First-principles data

According to MACE-MPA-0 (machine-learned potential), tetragonal Ta8B3C (No. 89) has a shear modulus (Hill average) of 122.9 GPa, a Young's modulus (Hill average) of 319.0 GPa, a highest zone-centre vibration of the computed cell of 518.5 cm⁻¹, a Poisson's ratio (Hill average) of 0.297, a longitudinal speed of sound in a polycrystal of 5.298 km/s and a transverse speed of sound in a polycrystal of 2.845 km/s. At the PET-MAD-S 1.6 (machine-learned potential) level, B1 NaF shows a shear modulus (Hill average) of 34.13 GPa, a Young's modulus (Hill average) of 84.46 GPa, an elastic constant C11 of 118.9 GPa, an elastic constant C12 of 20.85 GPa, an elastic constant C44 of 26.69 GPa and a Poisson's ratio (Hill average) of 0.237. Experimentally, NaF (Fm-3m) has a shear modulus of 31.4 GPa (298 K, ultrasonic pulse superposition), a Young's modulus of 79.01 GPa (single crystal), a C11 of 97 GPa, a C12 of 24.2 GPa (cubic, single crystal, 298 K), a C44 of 28.1 GPa (rocksalt) and a Poisson's ratio of 0.24 (single crystal, 300 K, isotropic average of handbook single-crystal elastic constants). At the DFT-r2SCAN level, H_i^0 in tetragonal Cu2LaGe2 (No. 139) (25-atom supercell, referenced to the pure elements) shows a formation energy of 0.5 eV. According to vdW-DF-cx, the (010) surface of Sc5InN6 (Cmmm) (20.5 Å film) has a theoretical smallest direct gap of 0.336 eV. At the DFT-PBEsol level, L11 NiCu (R-3m) shows a magnetic moment of 0.1 μB per atom. At the DFT-PBE level, a neutral O vacancy (next to 1 Ge) in HfZrSiGeO8 (I-4m2) (36-atom cell, from the pure elements) (remark: doubtful: it includes the strain energy of another functional's geometry) shows a formation energy of 3.3 eV. At the RPBE+D3 level, a freestanding sheet of BAs shows an ionization energy of 4.8 eV. According to PET-OMat-S (machine-learned potential), As_i^0 in InAs (As-rich limit, 32-atom supercell) has a formation energy of 2.3 eV. According to DFT-HSE06, monoclinic InSc3Y2N6 (No. 8) has a theoretical widest gap near the Fermi level of 1.637 eV and a theoretical gap between filled and empty levels of 1.637 eV. At the DFT-PBE level, S_P in rhombohedral ordered AlP0.2As0.8 (No. 160) (substitution level 1/4) (remark: doubtful) shows a net spin moment of the cell of 0.175 μB and a largest spin moment on one atom of 0.008 μB. At the r2SCAN+rVV10 level, 1T-PtTe2 (remark: doubtful) shows a density of states within about 0.4 eV of the Fermi level of 0.347 states/eV per atom. According to SevenNet-0+D3(BJ) (machine-learned potential), a sheet of Bi3SbSe2Te4 (Cm) (2 layers) has a cleavage energy of 0.5 J/m².